Computed values

Q: What does GGA-PBEsol give for Mo2 Ru1 Ti2 in I4/mmm, tetragonal (under uniaxial strain of +1.2% in the [100] direction)?
A: The computed E$_{g}$ is 0.00 eV.

In the lab, unstrained As1 Nb1 (I41md) shows a band gap of 0 eV (metallic, no gap).
Task: estimate the WC result for As1 Nb1 in I4$_{1}$md, tetragonal ([001]–[110] shear strain: +2.25%).
Answer: computed E$_{g}$ 0.00 eV

Q: What does HSE06 hybrid DFT give for Fe2 Os1 P4 Ru1 in Pm, monoclinic?
A: The computed E$_{g}$ is 0.00 eV.

Q: What does HISS give for C$_{4}$H$_{5}$BrClN$_{3}$ in P$\bar{1}$, triclinic (biaxially strained by +4.5% in the (001) plane, cell otherwise fixed)?
A: The computed E$_{g}$ is 4.14 eV.

Task: estimate the HSE12 result for Pb2 S1 Sn1 Te2 in Imm2, orthorhombic.
Answer: computed E$_{g}$ 0.67 eV

Task: estimate the GGA-PBEsol result for Ag1 F3 Li2 in P$\bar{3}$m1, trigonal.
Answer: computed E$_{g}$ 2.04 eV

Task: estimate the GGA-PBEsol result for Ba3SeO6 in R-3.
Answer: computed E$_{g}$ 2.71 eV

Q: What does QSGW give for Mg2SnGeP4 in I-4?
A: The computed E$_{g}$ is 2.46 eV.

Task: estimate the GGA-PBEsol result for F6 Na1 Rb2 Zn1 in I4/mmm, tetragonal (fixed K$_{2}$NaZnF$_{6}$ cell).
Answer: computed E$_{g}$ 0.00 eV

Q: What does GW (G0W0@r2SCAN) give for Bi2 Sb4 Se1 Te8 in Cm, monoclinic (under biaxial strain of +3.6% in the (001) plane)?
A: The computed E$_{g}$ is 0.33 eV.

Q: What does GLLB-SC give for Bi1 O4 Sc1 in Cmmm, orthorhombic (at a pressure of 6 GPa)?
A: The computed E$_{g}$ is 2.41 eV.

Task: estimate the r2SCAN+D4 result for C$_{6}$H$_{5}$IN$_{2}$ in P$\bar{1}$, triclinic.
Answer: computed E$_{g}$ 1.46 eV

Task: estimate the DSH result for Mg1 Pb2 S4 Zn1 in Pm, monoclinic.
Answer: computed E$_{g}$ 3.03 eV

Q: What does HSE06+D3(BJ) give for C5H5NO3S in P21/c (at 6 GPa)?
A: The computed E$_{g}$ is 4.12 eV.

In the lab, BiOBr (P4/nmm) shows a band gap of 2.7 eV (matlockite, indirect, approximate value).
Task: estimate the evGW0@r2SCAN result for tetragonal BiOBr in P4/nmm.
Answer: computed E$_{g}$ 3.53 eV

Task: estimate the AM05 result for La2Ni3MnSi4 in P-4m2.
Answer: computed E$_{g}$ 0.00 eV